Simulation summary

Within BKS (force field), the (001) surface of alpha-cristobalite SiO2 (space group P41212) (15.8 Å film) is found to have a surface energy per unit area of 3.12 J/m^2. As measured, SiO2 (amorphous) has a mean surface energy of 0.27 J/m² (surface enthalpy).
The (110) facet of NbP (space group I4$_{1}$md, tetragonal) (10.6 Å film) was studied in PBEsol, where its avg. NN distance r$_{NN}$ equals 2.467 Å, its film thickness t from the outermost nuclear positions equals 9.463 Å and its shortest interatomic distance d$_{min}$ equals 2.373 Å.
The (11$\bar{2}$0) facet of ordered InP$_{0.5}$Sb$_{0.5}$ (space group P3m1, trigonal) (4.4 Å film) was studied in PBE, where its EA equals 3.58 eV.
Within r²SCAN+D4, a neutral Bi vacancy (site 3 of 3) in a sheet of Bi3SbS6 (30-atom cell, from the pure elements) (remark: doubtful: it includes the strain energy of another functional's geometry) is found to have an E$_{form}$ of 2.71 eV.
Lead replacing indium in SnInAg$_{6}$ (space group P4/mmm, tetragonal) (1 in 4) was studied in MS2 (remark: doubtful: the k-mesh, or the interpolation on it, may be too coarse), where its DOS within ~0.4 eV of E$_{F}$ equals 0.255 states/eV per atom.
Within r²SCAN, FeCo2Ni3 (space group P4mm) is found to have a DOS within ~0.2 eV of E$_{F}$ of 0.826 states/eV per atom, a spin polarisation near the Fermi level of -69.60 % and a maximum atom-resolved spin moment of 2.868 μ_B.
The (11-20) surface of SnGe2SeTe2 (space group P3m1) (6.3 Å film) was studied in HSE06@PBE, where its ionization energy equals 5.16 eV.
The (001) facet of rock-salt BaSe (16.4 Å film) was studied in PBEsol+SOC, where its ionization energy equals 4.11 eV. Experimentally, BaSe (cubic, Fm-3m) has an ionisation energy of 4.7 eV (298 K, photoelectric threshold).
Bismuth replacing niobium in NbTa$_{2}$N$_{3}$ (space group P$\bar{6}$2m, hexagonal) (1 in 6) was studied in PBE, where its DOS within ~0.4 eV of E$_{F}$ equals 0.138 states/eV per atom.
TiGeSi (space group C2/c, monoclinic) was studied in LDA (VWN), where its DOS within ~0.2 eV of E$_{F}$ equals 0.374 states/eV per atom.
A freestanding sheet of Sc$_{3}$BiSe$_{2}$Te$_{2}$S$_{2}$ was studied in revTPSS (remark: doubtful: it includes the strain energy of another functional's geometry), where its ΔE$_{mix}$ vs. isostructural 2D BiSc$_{3}$Se$_{2}$Te$_{4}$ and 2D BiSc$_{3}$Se$_{2}$S$_{4}$ equals 14.71 meV atom⁻¹.
Within PBE, the (001) surface of AgFeAs (space group P4/nmm) (18.0 Å film) (remark: doubtful) is found to have a DOS within ~0.2 eV of E$_{F}$ of 0.472 states/eV per atom.
Within PBE+D3, a freestanding sheet of ordered Al$_{0.5}$Ga$_{0.5}$Se (remark: doubtful) is found to have an EA of 3.45 eV.
Within HSE06@PBE, the (11$\bar{2}$0) facet of Cs$_{2}$O (space group R$\bar{3}$m, rhombohedral) (8.5 Å film) is found to have an EA of 1.26 eV. When Cs2O (R-3m) is measured, the electron affinity is 0.6 eV.
Within PBE, silicon replacing gallium in ordered In$_{0.75}$Ga$_{0.25}$P (space group R3m, rhombohedral) (1 in 4) is found to have a substitutional energy of 1.19 eV.
Within PBEsol, the (010) facet of Pd$_{3}$Ir (space group P2$_{1}$/m, monoclinic) (7.7 Å film) is found to have a surface energy per unit area of 2.24 J/m^2.
ZnPt (space group C2/m, monoclinic) was studied in LDA, where its computed bandgap equals 0.00 eV.
Within PBEsol, O substituting for C in Zr2CN (space group R-3m) (1 in 7) is found to have a length of lattice vector a of 3.259 Å, a unit-cell edge length c of 15.96 Å, a mean dopant–neighbour distance over the 6 closest atoms of 2.363 Å and a relative change in mean atomic volume of -0.526 %.
A freestanding sheet of graphite (C) (space group P6$_{3}$/mmc, hexagonal) (2 layers) was studied in rev-vdW-DF2, where its avg. NN distance r$_{NN}$ equals 1.424 Å, its thickness d from the bottommost to the topmost atom equals 3.328 Å and its mean interlayer spacing ⟨d⟩ equals 3.327 Å.
Neutral molybdenum on the tungsten site in a sheet of ordered W$_{0.5}$Mo$_{0.5}$S$_{2}$ (36-atom cell) was studied in PBE0, where its ionization energy equals 6.69 eV.
A neutral oxygen vacancy defect (site 3 of 3) in θ-Al$_{2}$O$_{3}$ (30-atom cell, Al-rich) was studied in PET-OMat-S (machine-learned potential), where its E$_{form}$ equals 1.73 eV.
AuBiAsBr (space group R3m) was studied in PBE+D3(BJ), where its length of lattice vector a equals 4.333 Å, its unit-cell edge length c equals 19.94 Å, its calculated density equals 8.617 g/cm^3, its avg. NN distance r$_{NN}$ equals 2.812 Å and its mean interlayer spacing ⟨d⟩ equals 6.646 Å.
Hg$_{2}$AuAgTe$_{2}$I$_{2}$ (space group Pmc2$_{1}$, orthorhombic) was studied in PET-OMAD-S (machine-learned potential), where its G$_{H}$ equals 8.49 GPa, its VRH-averaged elastic modulus E equals 22.77 GPa and its maximum zone-centre vibrational frequency of the computational cell equals 187.3 cm-1.
Within r²SCAN+rVV10, iodine replacing selenium (site 2 of 4) in MoSSe (space group P3m1, trigonal) (1 in 12) is found to have a computed widest gap in the density of states around E$_{F}$ of 0.495 eV and a computed occupied-unoccupied gap of 0.000 eV. Experiment gives MoSSe (P3m1) an optical gap of 1.68 eV (film, 1 layer, photoluminescence).